DFT results

When MnF2 (Pbcn) is calculated with r²SCAN+U, the atomic volume is 12.9 Å³ per atom. Experimentally, MnF2 (P42/mnm) has a volume of 13.11 Å³/atom (diffraction).